DFT results

Compound  Symmetry  System  measured  Theory  Remark  Result
ZrTiMoN₃  P312, No. 149  -  -  DFT (PBEsol)  -  resistivity ρ at 300 K 41.7 μΩ cm
rock-salt GaTe  Fm-3m  -  GaTe (C2/m): volume 29.94 Å³/atom (diffraction)  optB88-vdW  -  average volume per atom 26.1 A^3/atom
VWP₂  Pmc2₁, No. 26  -  -  r2SCAN meta-GGA  -  lattice parameter a 3.236 Å; length of lattice vector b 6.159 Å; lattice parameter c 5.594 Å; mass density 8.837 g/cm3; average nearest-neighbor distance 2.384 Å
Cd₃PBrI₂  Pm, No. 6  +1.5% uniaxial deformation along [010]  -  r2SCAN meta-GGA  -  distance from bromine to the furthest atom in its first coordination sphere 2.867 Å; average strain perpendicular to the loading direction -0.537 %
NaCd₂GaO₄  I-42m, No. 121  -  -  r2SCAN+rVV10  doubtful: it relaxed to a cell whose proportions differ from the given one's by over 8%  average volume per atom 14.1 A^3/atom
Mg2AuN  R-3m  -  -  DFT-LDA  -  near-Fermi-level density of states (DOS, window half-width ≈ 0.2 eV) 0.180 states/eV per atom; avg. Fermi velocity v_F 5.601 10⁵ m/s
WTiSi  Pmmn, No. 59  at the lattice parameters of WMoSi  -  HSE06 hybrid DFT  -  calculated band gap 0.00 eV
NaLiCa2AsP  Pmm2  1 + 1 superlattice  -  r2SCAN+D3(BJ)  doubtful  electron band mass 0.59 m0
ordered Y₂In₀.₅Al₀.₅  P-6m2, No. 187  at the lattice parameters of Sc₄InAl  -  HSE06 hybrid DFT  -  calculated band gap 0.00 eV
Cs2SnI3Br  I4mm  -  -  r2SCAN+D3(BJ)  doubtful: it includes the strain energy of another functional's geometry  formation enthalpy -1.51 eV atom⁻¹
BaBO₃  P1, No. 1  at a pressure of 1.5 GPa  -  GW (G₀W₀@HSE06)  -  calculated band gap 6.14 eV
CuAgCdSiTe₄  I-4, No. 82  -  -  HSE06 hybrid DFT  -  formation enthalpy -0.29 eV atom⁻¹